Simulation summary

Zn$_{3}$SiO$_{5}$ (P4/nmm, #129), +1% biaxial strain in the (001) plane, other dimensions held
functional: mBJ
computed band gap: 3.53 eV

PdSe (palladium(II) selenide) (P4$_{2}$/mmc, #131)
functional: r2SCAN+rVV10
computed band gap: 0.00 eV
experiment: PdSe (P42/m): band gap 0.2 eV (thermal gap)

Ta$_{3}$SbO$_{10}$ (Pmm2, #25)
functional: DFT-r2SCAN
computed band gap: 1.39 eV

Mn3NiSb3As5 (Pm)
functional: DFT-PBE
remark: not the ground state
computed band gap: 0.00 eV

PbTiN$_{2}$ (P$\bar{6}$m2, #187)
functional: DFT-PBEsol
computed band gap: 0.00 eV

HfSi$_{2}$N$_{4}$ (I$\bar{4}$2d, #122), on the lattice of GeSi2N4
functional: RPBE
computed band gap: 3.01 eV

KRbSn2O3 (R-3m), -0.8% biaxial strain in the (0001) plane
functional: HSE06@PBE
computed band gap: 1.50 eV

SnSi2O6 (C2), on the lattice of GeSi2O6
functional: DFT-PBE
computed band gap: 3.35 eV

MgCl2 (P42/mnm)
functional: HSE06@PBE
computed band gap: 6.18 eV
experiment: MgCl2 (R-3m): band gap 9.2 eV

NiSi (nickel monosilicide) (Cmmm, #65)
functional: MS2
computed band gap: 0.00 eV
experiment: NiSi (Pnma): band gap 0 eV (a metal, no gap)

ZrWO$_{4}$F$_{2}$ (Pmmm, #47)
functional: RPBE
computed band gap: 0.00 eV

CoPd3Si4 (Pm), at 8 GPa
functional: DFT-PBE
computed band gap: 0.00 eV

marcasite-type ruthenium diarsenide
functional: DFT-HSE06
computed band gap: 1.08 eV
experiment: band gap 0.69 eV (powder, temperature-dependent resistivity)

InAl$_{2}$N$_{3}$ (Cmc2$_{1}$, #36)
functional: DFT-PBE
computed band gap: 2.16 eV

ordered SnS$_{1.5}$Se$_{0.5}$ (Cm, #8), -0.75% biaxial strain in the (100) plane
functional: r2SCAN+D3(BJ)
computed band gap: 1.39 eV

Cd$_{2}$TiGeO$_{6}$ (R3, #146)
functional: DFT-HSE06
computed band gap: 3.76 eV

Ge$_{2}$Si$_{5}$C$_{5}$ (Cm, #8), at 3 GPa
functional: DFT-r2SCAN
computed band gap: 0.00 eV

Li6Hf2O7 (C2/c), +3% biaxial strain in the (001) plane, other dimensions held
functional: DFT-PBE
computed band gap: 4.33 eV

Pb$_{2}$HfSnO$_{6}$ (P4/mmm, #123), at 15 GPa
functional: DFT-PBE
computed band gap: 2.48 eV

1T-TiSe2 (P-3m1), +1% biaxial strain in the (0001) plane, other dimensions held
functional: PBE+D3(BJ)
computed band gap: 0.00 eV
experiment: unstrained TiSe2 (1T, normal state (1x1x1), P-3m1): band gap 0.08 eV (300 K, ARPES)

Cd$_{2}$GaTaBi$_{4}$ (Pmm2, #25)
functional: PBE0
computed band gap: 0.00 eV

HfSn$_{2}$Se$_{6}$ (P$\bar{3}$m1, #164), on the lattice of HfPt2Se6
functional: r2SCAN+rVV10
remark: doubtful: so small a gap may close between the k-points
computed band gap: 0.03 eV

Co3NiSiGe (Pm)
functional: DFT-PBE
computed band gap: 0.00 eV

Bi$_{2}$S$_{3}$ (bismuth sulfide) (R$\bar{3}$m, #166), -1.5% biaxial strain in the (0001) plane
functional: GW (G₀W₀@PBE)
computed band gap: 1.19 eV
experiment: unstrained Bi2S3 (Pnma): band gap 1.3 eV (direct)